PBEsol gives ordered Hf0.5Zr0.5B2 [No. 71] a longitudinal wave speed cL in a polycrystal of 8.199 km/s, an aggregate shear-wave velocity VS of 5.333 km/s and a θD from the mean sound velocity of 810.8 K.
PBEsol gives AlGa2PAs2 [No. 8] a longitudinal wave speed cL in a polycrystal of 5.532 km/s, an aggregate shear-wave velocity VS of 3.184 km/s and a θD from the mean sound velocity of 376.4 K.
PBEsol predicts that Gd2MnCo2 [Immm] (remark: not the ground state) has a longitudinal wave speed cL in a polycrystal of 3.686 km/s, an aggregate shear-wave velocity VS of 1.637 km/s and a θD from the mean sound velocity of 213.4 K.
PBEsol predicts that Ga4In2NP4As [No. 1] has a longitudinal wave speed cL in a polycrystal of 5.411 km/s, an aggregate shear-wave velocity VS of 3.035 km/s and a θD from the mean sound velocity of 368.5 K.
PBEsol predicts that Cd2ZnGe3As6 [No. 5] has a longitudinal wave speed cL in a polycrystal of 4.200 km/s, an aggregate shear-wave velocity VS of 2.182 km/s and a θD from the mean sound velocity of 251.5 K.
PET-OMAD-S (machine-learned potential) predicts that HgF2 [Fm-3m] has a longitudinal wave speed cL in a polycrystal of 3.493 km/s, an aggregate shear-wave velocity VS of 0.864 km/s and a θD from the mean sound velocity of 121.4 K.
PET-OMat-S (machine-learned potential) predicts that IrV6Ge [No. 200] has a longitudinal wave speed cL in a polycrystal of 6.192 km/s, an aggregate shear-wave velocity VS of 3.380 km/s and a θD from the mean sound velocity of 470.4 K.
PET-MAD-S 1.6 (machine-learned potential) predicts that CuRuHfMg [No. 216] has a longitudinal wave speed cL in a polycrystal of 4.400 km/s, an aggregate shear-wave velocity VS of 2.132 km/s and a θD from the mean sound velocity of 285.5 K.
PBEsol gives In2ScCu3O6 [No. 12] (remark: doubtful: it relaxed to a cell whose proportions differ from the given one's by over 8%) a longitudinal wave speed cL in a polycrystal of 5.668 km/s, an aggregate shear-wave velocity VS of 2.528 km/s and a θD from the mean sound velocity of 357.8 K.
PBEsol gives BiAlBa2O6 [No. 225] a longitudinal wave speed cL in a polycrystal of 5.897 km/s, an aggregate shear-wave velocity VS of 3.471 km/s and a θD from the mean sound velocity of 483.1 K.
r²SCAN gives GeSi11 [No. 25] a longitudinal wave speed cL in a polycrystal of 8.471 km/s, an aggregate shear-wave velocity VS of 5.128 km/s and a θD from the mean sound velocity of 618.5 K.
PBEsol predicts that Rh2Zn2InScO8 [No. 12] has a longitudinal wave speed cL in a polycrystal of 6.155 km/s, an aggregate shear-wave velocity VS of 2.939 km/s and a θD from the mean sound velocity of 436.7 K.
MACE-MPA-0 (machine-learned potential) predicts that AlGaIn4P2As4 [No. 1] has a longitudinal wave speed cL in a polycrystal of 4.486 km/s, an aggregate shear-wave velocity VS of 2.378 km/s and a θD from the mean sound velocity of 265.5 K.
PBEsol gives Tl3Ag3TeSe5 [No. 8] a longitudinal wave speed cL in a polycrystal of 3.249 km/s, an aggregate shear-wave velocity VS of 1.572 km/s and a θD from the mean sound velocity of 184.1 K.
PBEsol gives Ca2Sr4P3At3 [No. 12] a longitudinal wave speed cL in a polycrystal of 3.460 km/s, an aggregate shear-wave velocity VS of 2.000 km/s and a θD from the mean sound velocity of 206.2 K.
HISS gives MnSTe [No. 216] a longitudinal wave speed cL in a polycrystal of 4.746 km/s, an aggregate shear-wave velocity VS of 2.772 km/s and a θD from the mean sound velocity of 347.0 K.
PBEsol predicts that BeMg3Se4 [No. 215] has a longitudinal wave speed cL in a polycrystal of 4.805 km/s, an aggregate shear-wave velocity VS of 2.390 km/s and a θD from the mean sound velocity of 278.5 K.
PET-OMAD-S (machine-learned potential) gives A15 Nb3Sb (at 4 GPa) a longitudinal wave speed cL in a polycrystal of 5.658 km/s, an aggregate shear-wave velocity VS of 3.080 km/s and a θD from the mean sound velocity of 393.5 K. In experiments on Nb3Sb (Pm-3n) at ambient pressure, the Debye temperature is 345 K (by calorimetry).
PBEsol predicts that W2TiCN2 [No. 8] has a longitudinal wave speed cL in a polycrystal of 7.585 km/s, an aggregate shear-wave velocity VS of 4.611 km/s and a θD from the mean sound velocity of 706.5 K.
r²SCAN gives Au4Rh3Ru [No. 21] a longitudinal wave speed cL in a polycrystal of 4.249 km/s, an aggregate shear-wave velocity VS of 1.874 km/s and a θD from the mean sound velocity of 252.6 K.
SevenNet-0 (machine-learned potential) predicts that Cu4PdSr [No. 216] has a longitudinal wave speed cL in a polycrystal of 3.957 km/s, an aggregate shear-wave velocity VS of 1.580 km/s and a θD from the mean sound velocity of 212.8 K.
PBEsol gives Ga4Au3Ag3Ca2 [No. 44] a longitudinal wave speed cL in a polycrystal of 3.817 km/s, an aggregate shear-wave velocity VS of 1.948 km/s and a θD from the mean sound velocity of 243.4 K.
HSE06 gives InCo2Mn [No. 225] (remark: doubtful) a longitudinal wave speed cL in a polycrystal of 4.560 km/s, an aggregate shear-wave velocity VS of 2.644 km/s and a θD from the mean sound velocity of 350.6 K.
PBEsol predicts that ordered Ti3ZnAl1.5In0.5 [No. 107] has a longitudinal wave speed cL in a polycrystal of 6.184 km/s, an aggregate shear-wave velocity VS of 3.463 km/s and a θD from the mean sound velocity of 456.7 K.
HISS gives Sr3Ba3S2Se4 [No. 5] a longitudinal wave speed cL in a polycrystal of 4.238 km/s, an aggregate shear-wave velocity VS of 2.467 km/s and a θD from the mean sound velocity of 255.9 K.
PBEsol predicts that VTaMo2C2 [No. 8] has a longitudinal wave speed cL in a polycrystal of 5.862 km/s, an aggregate shear-wave velocity VS of 2.581 km/s and a θD from the mean sound velocity of 376.2 K.
PET-MAD-S 1.6 (machine-learned potential) predicts that AlAuTi [No. 216] has a longitudinal wave speed cL in a polycrystal of 4.763 km/s, an aggregate shear-wave velocity VS of 2.223 km/s and a θD from the mean sound velocity of 280.8 K.
PET-OMAD-S+D3(BJ) (machine-learned potential) gives RhZrAs [No. 216] a longitudinal wave speed cL in a polycrystal of 5.654 km/s, an aggregate shear-wave velocity VS of 2.779 km/s and a θD from the mean sound velocity of 355.7 K.
PBEsol gives Ni2PdCo [No. 160] a longitudinal wave speed cL in a polycrystal of 5.803 km/s, an aggregate shear-wave velocity VS of 2.990 km/s and a θD from the mean sound velocity of 439.8 K.
PBEsol gives ordered Zn0.5Cd0.5Ti2O5 [No. 38] a longitudinal wave speed cL in a polycrystal of 5.450 km/s, an aggregate shear-wave velocity VS of 2.171 km/s and a θD from the mean sound velocity of 305.5 K.
PET-OMAD-S (machine-learned potential) gives Li2O [No. 225] a longitudinal wave speed cL in a polycrystal of 9.098 km/s, an aggregate shear-wave velocity VS of 5.794 km/s and a θD from the mean sound velocity of 948.1 K.
PBEsol gives Zn2Fe2OS3 [No. 21] a longitudinal wave speed cL in a polycrystal of 4.340 km/s, an aggregate shear-wave velocity VS of 1.798 km/s and a θD from the mean sound velocity of 242.1 K.